RuSi2 in Fm-3m, #225 was studied in DFT (PBE), where its volume equals 15.2 Å³ per atom.
Within PET-OMat-S (machine-learned potential), Hf5ZrN6 in P-6m2, #187 is found to have a formation energy of -1.77 eV per atom.
a cubic BN(110) slab (3.8 Å film) was studied in PBE0@PBE, where its calculated smallest direct gap equals 2.872 eV. In the lab, BN (hexagonal (layered), P63/mmc) shows a smallest direct gap of 6.42 eV (film, 300 K, photocurrent excitation spectroscopy).
a zincblende CdSe(110) slab in F-43m, #216 (12.9 Å film) was studied in r2SCAN meta-GGA, where its ionization energy equals 5.96 eV. In experiments on CdSe (wurtzite, P63mc), the ionisation energy is 6.62 eV ((110) face, photothreshold).
Within DFT-LDA, a PdS2(100) slab in Pbca, #61 (8.3 Å film) is found to have a mean distance to the nearest neighbour of 2.134 Å, a distance between the film's outermost nuclei of 6.401 Å and a shortest distance between two atoms of 2.032 Å.
Within PBE+D3(BJ), Ta replacing Ti in TiPtSe4 in P-3m1, #164 (1 in 4) is found to have a substitution energy of 1.07 eV.
t-ZrO2 was studied in HSE06@PBE, where its calculated band gap equals 6.11 eV. Experimentally, it has a band gap of 5.8 eV (tetragonal).
Al2O3 in R-3, #148 was studied in LDA (VWN), where its calculated widest gap near the Fermi level equals 5.569 eV and its calculated gap between filled and empty levels equals 5.569 eV. In the lab, Al2O3 (α, R-3c) shows a band gap of 8.8 eV (300 K).
Within r2SCAN meta-GGA, an orthorhombic MoB(001) slab (10.7 Å film) is found to have a density of states within about 0.2 eV of the Fermi level of 0.589 states/eV per atom.
In2GaAsSb2 in Imm2, #44 was studied in r2SCAN meta-GGA, where its lattice constant a equals 4.421 Å, its lattice constant b equals 13.33 Å, its lattice constant c equals 6.258 Å, its density equals 5.563 g/cm³, its mean distance to the nearest neighbour equals 2.622 Å and its shortest distance between two atoms equals 2.565 Å.
Within r2SCAN meta-GGA, the (11-20) surface of GaBSb2 in R3m (8.0 Å film) (remark: doubtful: it includes the strain energy of another functional's geometry) is found to have a surface energy of 0.51 J/m².
A neutral Ti monovacancy in TiS2 in P-3m1, #164 (27-atom cell) was studied in DFT (PBE), where its density of states within about 0.4 eV of the Fermi level equals 0.363 states/eV per atom.
P replacing C (next to 4 Mo) in MoSiC2 in P3m1, #156 (1 in 16) was studied in revPBE (remark: doubtful: it includes the strain energy of another functional's geometry), where its substitution energy equals -0.10 eV.
Within DFT (PBE), a VWC(100) slab in Pmn2_1, #31 (5.9 Å film) is found to have a density of states within about 0.2 eV of the Fermi level of 0.903 states/eV per atom.
a TaC(11-20) slab in P6_3mc, #186 (5.1 Å film) was studied in DFT (PBE), where its surface energy equals 2.02 J/m². In the lab, TaC (phase not stated) shows a mean surface energy of 1.29 J/m² (1373 K).
Within DFT (PBE), the (100) surface of beta-tin-type InSb in I-4m2 (14.9 Å film) is found to have a surface energy of 0.34 J/m².